GGA-PBEsol run on MgZrSb2 (R-3m), (11-20) surface, 4.0 Å film finished: calculated energy gap = 0.88 eV
WC run on LaAlO3 (I4/mcm), (100) surface, 10.8 Å film finished: calculated energy gap = 3.68 eV; vs expt.: bulk LaAlO3 (amorphous): band gap = 5.6 eV
AM05 run on ordered Ta0.75Nb0.25NO (P1) finished: calculated energy gap = 1.71 eV
GGA-PBE run on Mg3ZnSe3Te (P1) finished: calculated energy gap = 1.89 eV
GGA-PBE run on LuNi2B2C (I4/mmm), (100) surface, 5.2 Å film finished: calculated energy gap = 0.00 eV; vs expt.: bulk LuNi2B2C (I4/mmm): band gap = 0 eV (a metal, no gap)
GGA-PBE run on HfSnSe2Te2 (P2/m), 2D form, 1 layer finished: calculated energy gap = 0.00 eV
HSE run on baddeleyite-type hafnia finished: calculated energy gap = 5.65 eV; vs expt.: band gap = 5.7 eV (monoclinic)
BLYP run on t-tellurium(0001) surface, 10.0 Å film finished: calculated energy gap = 0.00 eV; vs expt.: bulk Te (P3121): band gap = 0.33 eV
PBEsol0 run on germania (P63/mmc) finished: calculated energy gap = 5.60 eV; vs expt.: GeO2 (rutile, P42/mnm): band gap = 4.68 eV
HSE06@PBE run on Ge5S2Te3 (Cm), (010) surface, 6.0 Å film finished: calculated energy gap = 0.90 eV
HSE run on K6MnCl8 (potassium manganese chloride) (Fm-3m) finished: calculated energy gap = 4.99 eV
GGA-PBE run on In3NAs2 (I-4m2) finished: calculated energy gap = 0.00 eV
GGA-PBEsol run on ordered Si0.5Ge2.5C2 (Cm) finished: calculated energy gap = 0.00 eV
optB86b-vdW run on intermetallic K2Au3(100) surface (Immm), 9.7 Å film finished: calculated energy gap = 0.00 eV
HSE06@PBE run on InI (Cmcm) finished: calculated energy gap = 1.71 eV
rev-vdW-DF2 run on MoSeTe (P63mc), 2D form, 1 layer finished: calculated energy gap = 1.33 eV